DFT results

Calculations on hexagonal cadmium sulphide with PET-OMAD-S (machine-learned potential) yield a shear modulus (VRH average) of 16.60 GPa, an isotropic Young's modulus in the Voigt–Reuss–Hill (VRH) scheme of 45.60 GPa, an elastic constant C11 of 83.29 GPa, an elastic constant C12 of 52.24 GPa, an elastic constant C13 of 44.05 GPa and an elastic constant C33 of 94.23 GPa. In the lab, CdS (P63mc) shows a shear modulus of 15 GPa, a Young's modulus of 45 GPa, a C11 of 88.4 GPa (greenockite, single crystal), a C12 of 50.4 GPa (single crystal, 298 K), a C13 of 45.7 GPa (wurtzite) and a C33 of 93.7 GPa (wurtzite).
Calculations on rock-salt magnesium sulphide in Fm-3m (uniaxial strain ∥ [001]: +2%) with revPBE+D3(BJ) yield an E(ε) − E(0) of 3.162 meV per atom and an axial stress under uniaxial loading (tensile positive) of 3.019 GPa.
With DFT-PBEsol, we obtain for Cs3RbPd2C4 in Cm a shear modulus (VRH average) of 13.34 GPa, an isotropic Young's modulus in the Voigt–Reuss–Hill (VRH) scheme of 35.29 GPa, a frequency of the highest optical mode at Γ in the computed cell of 1826 cm^-1, a mixing enthalpy with respect to P-3m1 Rb2PdC2 and P-3m1 Cs2PdC2 of 2.794 meV per atom, a Poisson's ratio (Voigt–Reuss–Hill average) of 0.323 and a longitudinal sound speed in the polycrystalline material of 3.382 km s⁻¹.
With PBE0@PBE, we obtain for MgZn2S3 (magnesium zinc sulfide) in I-4m2 (in the unit cell of CdZn2S3) a calculated direct band gap of 4.228 eV.
Calculations on intermetallic Hf2Pd in I4/mmm (+1% biaxial strain in (001), no Poisson relaxation) with DFT-PBE yield a calculated E_gap of 0.00 eV.
With TPSS, we obtain for HfTaC2 (hafnium tantalum carbide) in P4/mmm (remark: doubtful: it includes the strain energy of another functional's geometry) a mixing enthalpy with respect to Fm-3m TaC and Fm-3m HfC of -26.22 meV per atom.
Calculations on CsAu in Pm-3m (at 3 GPa) with DFT-PBEsol yield a Poisson's ratio (Voigt–Reuss–Hill average) of 0.343.
Calculations on half-Heusler SnAuSc (at a pressure of 1.5 GPa) with optB88-vdW yield an atomic volume of 22.7 Å³/atom. In the lab, SnAuSc (F-43m) at ambient pressure shows a volume of 22.04 Å³/atom (diffraction).
With DFT-PBE, we obtain for elpasolite InNaCs2F6 an atomic volume of 18.6 Å³/atom. When it is measured, the volume is 17.65 Å³/atom (diffraction).
Calculations on rhodium dioxide (RhO2) in P42/mnm with DFT-PBEsol yield a ρ(300 K) of 10.2 micro-ohm cm. Experiment gives RhO2 (P42/mnm) a resistivity of 80 μΩ cm (film, 295 K).
Calculations on TiSiC in I-4m2 with DFT-PBEsol yield a density of 4.218 g/cm³, a mean NN distance of 1.936 Å, a cell length a of 4.410 Å, a lattice parameter c of 7.124 Å and a mean distance between the silicon site and the 3 closest atoms of 2.091 Å.
Calculations on NbWSi4 in P4/mmm with DFT-PBEsol yield a product of resistivity and electron mean free path along the c direction of 55.33 10⁻¹⁶ Ω m², a Poisson's ratio (Voigt–Reuss–Hill average) of 0.178, a longitudinal sound speed in the polycrystalline material of 7.472 km s⁻¹, a transverse wave speed c_T in a polycrystalline solid of 4.676 km s⁻¹ and a Debye temperature derived from elastic moduli of 638.1 K.